Computed values

Crystal & Space group & Case & Theory & Bulk modulus [GPa] & lab value \\
\hline
Li2IrSb & F-43m & - & SevenNet-0 (machine-learned potential) & 98 & - \\
BeHgCd2S4 & R3m & - & SevenNet-l3i5 (machine-learned potential) & 56 & - \\
iridium ruthenium oxide IrRuO₄ & Cmmm & 1 + 1 superlattice & GGA-PBEsol & 293 & - \\
ZrRu2Zn & P4/mmm & - & SevenNet-0 (machine-learned potential) & 156 & - \\
CaCdBi intermetallic & I4/mmm & - & PET-OMAD-S (machine-learned potential) & 42 & - \\
PbAs2Te4 & R-3m & - & rVV10 & 40 & - \\
antimony telluride (Sb₂Te₃) & Fdd2 & - & SevenNet-0 (machine-learned potential) & 16 & Sb2Te3 (alpha, rhombohedral, R-3m): bulk modulus 36.1 GPa (powder, equation of state from earlier experiments) \\
magnesium cadmium oxide Mg₃CdO₄ & C2/m & - & PET-MAD-S 1.6 (machine-learned potential) & 148 & - \\
Lu3C2 & P-3m1 & - & PET-MAD-S 1.6 (machine-learned potential) & 71 & - \\
Ti₂Si₃C₅ & R3m & - & GGA-PBEsol & 198 & - \\
calcium bismuth iodide Ca₂BiI & R3̄m & - & optB88-vdW & 27 & - \\
TaNb₂Au₆Pb₃ intermetallic & Cmmm & - & PET-OMAD-S (machine-learned potential) & 110 & - \\
V₅Au intermetallic & Cmmm & - & HSE06 hybrid DFT & 205 & - \\
In₄BAs₄Sb & R3m & - & PET-MAD-S 1.6 (machine-learned potential) & 59 & - \\
yttrium vanadium boride YVB₄ & P6/mmm & - & GGA-PBEsol & 224 & - \\
Mg₂Cd₃SeS₄ & Cm & - & r2SCAN meta-GGA & 58 & - \\
ZrTiNbAu intermetallic & P4mm & - & PET-OMat-S (machine-learned potential) & 128 & - \\
CsAg2RhCl6 & R-3 & - & MACE-MPA-0 (machine-learned potential) & 17 & - \\
scandium nickel telluride Sc₂Ni₂Te & P6̄m2 & - & GGA-PBEsol & 94 & - \\
Y₁₀CuAu intermetallic & I4/mmm & - & GGA-PBEsol & 49 & - \\
lithium barium aluminum antimonide LiBaAlSb₂ & I4̄m2 & - & MACE-MPA-0 (machine-learned potential) & 33 & - \\
InPO4 & I-4 & - & SG4 & 17 & InPO4 (Cmcm): bulk modulus 97 GPa (powder, synchrotron XRD in a diamond anvil cell) \\
rubidium gallium germanide RbGaGe & P6₃/mmc & - & GGA-PBEsol & 31 & - \\
CaMg₅N₂Bi₂ & I4/mmm & - & GGA-PBEsol & 74 & - \\